Computed values

compound; symmetry; system; method; result; lab value
PtCd2; Cmcm; with the lattice vectors of PtAg2; r2SCAN; "electron-phonon coupling constant λ 0.230; electrons' mean free path at 300 K 21.16 nm"; -
Sr2InSi; Amm2; -; r2SCAN; resistivity at 300 K 56.5 μΩ cm; -
Zn4SnGeO8; F-43m; -; rigid-ion Morse (force field); bulk modulus 160 GPa; -
ZnAl2Se4; I-42m; -1% (110) biaxial strain; r2SCAN; lowest optical phonon at the zone centre (negative if imaginary) 91.85 cm⁻¹; -
Ga5As2Sb3; R-3m; -; HSE06; density of states within about 0.2 eV of the Fermi level 0.384 states/eV per atom; -
wurtzite InP; -; -3% (10-10) biaxial strain; HSE06; calculated band gap 1.58 eV; InP (P63mc): band gap 1.42 eV (nanostructure, 300 K, photoluminescence)
ordered In0.5Al0.5P0.25Sb0.25As0.5; Pm; -; r²SCAN+SOC; formation energy -0.42 eV/atom; -
AgGaP2Se4S2; C2; -; r²SCAN+D3(BJ); "mean distance from S to its nearest neighbour 2.029 Å; mean distance from Se to its nearest neighbour 2.200 Å"; -